Simulation summary

Within r2SCAN+D4, cubic ThB₆ (Pm-3m, no. 221) is found to have an average DOS within approximately ±0.2 eV of the Fermi level of 0.214 states/eV per atom.
tetragonal BaCuGaP₂ (I-4m2, no. 119) was studied in DFT (PBE) (remark: doubtful), where its average DOS within approximately ±0.2 eV of the Fermi level equals 0.102 states/eV per atom.
rhombohedral MoSeTe (R3m, no. 160) was studied in PBE+D3(BJ), where its CBM effective mass equals 0.52 m₀.
Within DFT (r2SCAN), PtCu5 (C2/m) is found to have a density of states at the Fermi level of 0.330 states/eV per atom.
The (100) surface of In4GaSb5 (I-4m2) (7.0 Å film) was studied in DFT (PBE), where its electron affinity (EA) equals 4.31 eV.
Ge substituting for Al in AlB2N3 (I-4m2) (1 in 5) was studied in PBE+D3(BJ) (remark: doubtful: it includes the strain energy of another functional's geometry), where its substitutional energy equals 5.13 eV.
hexagonal BeTiB (11-20) (P-6m2, no. 187) (4.9-Å-thick slab) was studied in PET-OMAD-S (machine-learned potential), where its surface energy γ equals 3.50 J/m2.
Within PET-OMAD-S (machine-learned potential), a neutral Nb vacancy defect in δ′-NbN (36-site supercell, μ_N at the N-rich limit) is found to have an energy of formation of -0.95 eV.
Within MACE-MPA-0 (machine-learned potential), hexagonal TaSiC₂ (11-20) (P6₃mc, no. 186) (6.4-Å-thick slab) is found to have a surface energy γ of 1.68 J/m2.
Neutral interstitial Cu in hexagonal NaSnSb (P6₃mc, no. 186) (24-atom simulation cell, with respect to the elemental phases) was studied in DFT (PBEsol) (remark: doubtful), where its energy of formation equals 0.68 eV.
Within WC, L10 NiCu (P4/mmm) is found to have a V/N of 10.8 A^3/atom.
An ultrathin sheet of monoclinic In₆Se₅S (Cm, no. 8) (1L) was studied in PBE+D3(BJ), where its E_form equals -0.44 eV/atom.
Within WC, orthorhombic Ru₂CoCuAl₂ (100) (Cmmm, no. 65) (6.2-Å-thick slab) is found to have a magnetic moment of 0.33 μB per atom.
Within MACE-MPA-0 (machine-learned potential), tetragonal LaIrNiAs₂ (100) (P4/nmm, no. 129) (4.4-Å-thick slab) is found to have a surface energy γ of 0.84 J/m2.
Within DFT (PBE), substitutional Ga on the Fe site in a sheet of FeI₂ (doped with 25% gallium, biaxially strained in-plane by +0.5%) (remark: not the ground state) is found to have a thickness between the outermost atoms of 3.239 Å, an average distance from the dopant site to its 6 nearest neighbors of 2.893 Å and a relative change in area per atom of 0.000 %.
Within DFT (PBEsol), substitutional Al on the Si site (site 4 of 9) in trigonal Ge₇Si₉ (P3m1, no. 156) (sublattice concentration 1/27) (remark: doubtful: it includes the strain energy of another functional's geometry) is found to have a substitutional energy of 0.39 eV.
Within PBE+D3(BJ), GeSSe (P2/m) is found to have a lattice parameter along the a axis of 5.881 Å, a b lattice parameter of 3.508 Å, a unit-cell edge length c of 6.072 Å, a mass density of 4.869 g/cc, an avg. NN distance r_NN of 2.474 Å and a ∠(a, c) of the conventional cell of 90.55 degrees. Measurements on GeSSe (β) find a density of 3.6 g/cm³ (phase obtained by shock compression).
Within rigid-ion Morse (force field), monoclinic MgSiO₃ (C2/m, no. 12) is found to have a lowest zone-center optical phonon frequency (negative if imaginary) of -166.5 cm^-1.
rhombohedral Bi₂Te₂S (R3m, no. 160) was studied in PBE+D3(BJ), where its calculated minimum direct band gap equals 0.601 eV. Experimentally, Bi2Te2S (R-3m) has a band gap of 0.22 eV (polycrystal, from the Seebeck coefficient against temperature).
Within rVV10, rhombohedral Zr₂CN (R-3m, no. 166) is found to have an average DOS within approximately ±0.2 eV of the Fermi level of 0.255 states/eV per atom and an avg. Fermi velocity v_F of 8.049 10⁵ m/s.
Within PW91, a neutral C vacancy defect in trigonal TaNbC (P3m1, no. 156) (27-atom simulation cell, with respect to the elemental phases) (remark: doubtful: it includes the strain energy of another functional's geometry) is found to have an energy of formation of 2.92 eV.
monoclinic NaLaZn₂Cd₂P₄ (Pm, no. 6) was studied in PET-MAD-S 1.6 (machine-learned potential), where its modulus of rigidity (Hill average) equals 28.33 GPa, its VRH-averaged elastic modulus E equals 73.20 GPa, its maximum zone-centre vibrational frequency of the computational cell equals 333.0 cm^-1 and its energy relative to the composition-weighted average of NaLaCd₄P₄ and NaLaZn₄P₄ in their P2/m forms equals 36.93 meV atom⁻¹.
trigonal TaMo₂SnSe₃S₅ (P3m1, no. 156) was studied in PBE+D3(BJ), where its average DOS within approximately ±0.4 eV of the Fermi level equals 0.330 states/eV per atom and its energy relative to the composition-weighted average of TaMo₂SnS₈ and TaMo₂SnSe₈ in their P-6m2 forms equals 12.77 meV atom⁻¹.
A neutral Zn vacancy in β-BaZn2As2 (I4/mmm) (25-atom cell) was studied in DFT (PBEsol), where its mean outward relaxation of the nearest neighbours around the defect equals -0.059 Å and its largest atomic shift in the host crystal equals 0.138 Å.
tetragonal PbMgO₂ (100) (P4/nmm, no. 129) (6.4-Å-thick slab) was studied in DFT (PBE), where its surface energy γ equals 0.62 J/m2.
hexagonal TiMoS₄ (P-6m2, no. 187) was studied in revPBE (remark: doubtful), where its average DOS within approximately ±0.4 eV of the Fermi level equals 0.206 states/eV per atom.
Within DFT (r2SCAN), cubic Hf₃InN₄ (Pm-3m, no. 221) (remark: doubtful) is found to have an average DOS within approximately ±0.4 eV of the Fermi level of 0.329 states/eV per atom.
An ultrathin sheet of orthorhombic Ge₂SSe (Pmc2₁, no. 26) (3-layer slab) was studied in optB86b-vdW (remark: doubtful: it includes the strain energy of another functional's geometry), where its cleaving energy equals 0.58 J/m2.
Within DFT (PBE), CsRbZrF6 (P3m1) is found to have a calculated band gap of 6.90 eV.
Substitutional P on the Sn site (next to 4 Sn) in trigonal SiSn (P3m1, no. 156) (sublattice concentration 1/12) was studied in DFT (PBEsol), where its substitutional energy equals -0.13 eV.
Within DFT (PBEsol), rhombohedral WMoN (11-20) (R3m, no. 160) (4.3-Å-thick slab) is found to have a surface energy γ of 3.13 J/m2.
An ultrathin sheet of rhombohedral WSSe (R3m, no. 160) (3-layer slab) was studied in PBE+D3(BJ) (remark: doubtful), where its electron affinity (EA) equals 5.07 eV.